Computed values

crystal & space group & case & method & remark & result & experiment \\
\hline
RbLiS & P4/nmm & - & GW (G₀W₀@PBE) & - & computed electronic band gap 4.62 eV & - \\
rock-salt strontium telluride & Fm$\bar{3}$m, #225 & uniaxial [001] strain of -1% & HSE06@PBE & - & computed electronic band gap 2.37 eV & unstrained SrTe (Fm-3m): smallest direct gap = 3.6 eV (optical spectroscopy) \\
hexagonal beryllium (Be) & P6$_3$/mmc, #194 & +1.5% biaxial strain parallel to (10$\bar{1}$0) & MACE-MPA-0 (machine-learned potential) & - & E(ε) − E(0) 3.784 meV atom⁻¹; average of the two in-plane principal stresses (tension taken as positive) 4.954 GPa & - \\
rhombohedral dicalcium nitride (Ca$_2$N) & R$\bar{3}$m, #166 & - & PET-OMAD-S (machine-learned potential) & without LO-TO splitting & top zone-centre optical mode 405 cm^-1 & - \\
HfNbC2 & R-3m & - & DFT (PBE) & - & N(E) within ~0.2 eV of E$_F$ 0.316 states/eV per atom; average Fermi velocity 6.414 10⁵ m/s & - \\
RuWMo2 & Fm-3m & on the lattice of NbWMo2 & DFT (r2SCAN) & - & N(E) within ~0.2 eV of E$_F$ 1.226 states/eV per atom; average Fermi velocity 3.720 10⁵ m/s; direction-averaged Drude plasma frequency 7.010 eV; direction-averaged ρλ 5.356 10⁻¹⁶ Ω m² & - \\
alpha-aluminum fluoride & R$\bar{3}$c, #167 & - & DFT (PBEsol) & - & elastic stiffness c44 73.99 GPa; v$_L$ (polycrystal) 6.265 km s⁻¹; v$_t$ (polycrystal) 4.449 km s⁻¹; Debye temperature from elastic constants 644.5 K & - \\
LaCu2 & P6/mmm & at 10 GPa & optB88-vdW & without LO-TO splitting & top zone-centre optical mode 225 cm^-1 & - \\
fcc Ca & Fm-3m & - & MACE-MPA-0 (machine-learned potential) & - & mean atomic volume 42.6 Å³ per atom & volume = 43.34 Å³/atom (diffraction) \\
L12 Pt3Sn & Pm-3m & at 9 GPa & DFT (PBEsol) & - & N(E) within ~0.2 eV of E$_F$ 0.297 states/eV per atom; average Fermi velocity 3.218 10⁵ m/s; Hill-averaged shear modulus G$_H$ 82.08 GPa; Young's modulus E in the Hill approximation 224.2 GPa; elastic stiffness c11 364.3 GPa; elastic stiffness c12 235.5 GPa & - \\
cubic Sc$_3$PbS$_4$ & Pm$\bar{3}$m, #221 & - & PET-OMAD-S (machine-learned potential) & - & Debye temperature from elastic constants 340.0 K & - \\
B1 cadmium selenide & - & - & DFT (PBE) & - & average Fermi velocity 4.096 10⁵ m/s; total energy per atom referenced to the wurtzite (B4) structure 150.1 meV atom⁻¹ & - \\